DFT results

DFT (r2SCAN) gives Mg6Cu16Si7-type Hf6Ni16Ge7 a theoretical density of 10.99 g/cc, an energy above the convex hull of competing phases of -33 meV/atom, a cohesive energy per atom of 5.41 eV per atom and a DOS at the Fermi level of 0.52 per eV per atom.

DFT (r2SCAN) predicts that orthorhombic MgNi2Si2 in Cmcm has a theoretical density of 4.71 g/cc, an energy above the convex hull of competing phases of 46 meV/atom, a cohesive energy per atom of 4.47 eV per atom and a DOS at the Fermi level of 0.33 per eV per atom.

hybrid DFT (HSE06) predicts that ZrWO4 in P2/c has a theoretical direct gap E_g^dir of 1.63 eV and a theoretical SOC-corrected band gap of 1.42 eV.

RPA, on RPBE's structures gives the tetragonal HfAl2Ge (112) surface in I4/mmm (sites: 1) a F adsorption energy (RPA) of -1.48 eV.

DFT (r2SCAN) gives tetragonal Hf3TaC4 in P4/mmm a total magnetic moment per atom of 0.00 μB/atom.

r2SCANh gives rhombohedral HgZn15Ti16O48 in R3 a theoretical band gap of 4.13 eV.

DFT (r2SCAN) gives orthorhombic NbSbO4 in Pbcn an enthalpy of formation of -2.10 eV per atom.

r2SCAN+rVV10 gives the tetragonal Y2Os (001) surface in I4/mmm a WF of 3.42 eV.

DFT (r2SCAN) predicts that hexagonal WNiP2 in P63/mmc has a shear modulus G of 122 GPa and an elastic modulus (E) of 305 GPa.

DFT (r2SCAN) predicts that the cubic Lu2CdS4 (310) surface in Fd-3m has an E_surf of 0.80 J/m².

r2SCAN+rVV10 gives the tetragonal LiAgIn2Te4 (100) surface in I-4 an E_surf of 0.50 J/m².

r2SCAN+rVV10 gives the neutral Ag vacancy in monoclinic AgAlTeS in Cc (in the silver-rich limit) a defect formation enthalpy ΔH_f of 0.75 eV.

DFT (r2SCAN) gives tetragonal Zr2Co in I4/mcm an enthalpy of formation of -0.17 eV per atom. As measured, it has a formation enthalpy of -0.274 eV per atom (by direct synthesis calorimetry).

HSE06, as a correction to r2SCAN+rVV10 gives the trigonal ZnTc2O8 (0001) surface in P-3m1 an IP (HSE06) of 9.84 eV and an electron affinity (EA) from the HSE06 hybrid functional of 5.26 eV.

r2SCAN+rVV10 predicts that monoclinic SmSb3Se6 in P21/m has a shear modulus G of 13 GPa and an elastic modulus (E) of 35 GPa.

r2SCAN+rVV10 gives the monoclinic P4Se4 (041) surface in P21/c an E_surf of 0.18 J/m².

DFT (r2SCAN) predicts that trigonal CaIr2P2 in P3221 has a total magnetic moment per atom of 0.00 μB/atom.

DFT (r2SCAN) predicts that tetragonal YPdIn5 in P4/mmm has a shear modulus G of 28 GPa and an elastic modulus (E) of 75 GPa.

r2SCAN+rVV10 predicts that the cubic CsAlO2 (111) surface in Fd-3m (atoms: as cut) has an E_vac − E_VBM (semilocal DFT) of 5.53 eV and a semilocal EA of 0.14 eV.

DFT (r2SCAN) predicts that tetragonal AlTiN2 in P4/mmm has an A({001})/A_total from the Wulff construction of 21.9 %.

DFT (r2SCAN) predicts that monoclinic BeGeAsP in Cc has an enthalpy of formation of -0.29 eV per atom.

r2SCAN+rVV10 predicts that Sr2Mn2O5 in Pbam has a total magnetic moment per atom of 0.00 μB/atom.

GW (G0W0@r2SCAN) gives trigonal AlAsO4 in P3121 (start: r²SCAN) a theoretical band gap of 8.01 eV.

DFT (r2SCAN) predicts that Fe2TiGa in Fm-3m has a maximum local magnetic moment of 2.57 μB, a μ_0M_s of 0.82 T and a magnitude of the spin polarisation of the Fermi-level density of states of 67 %.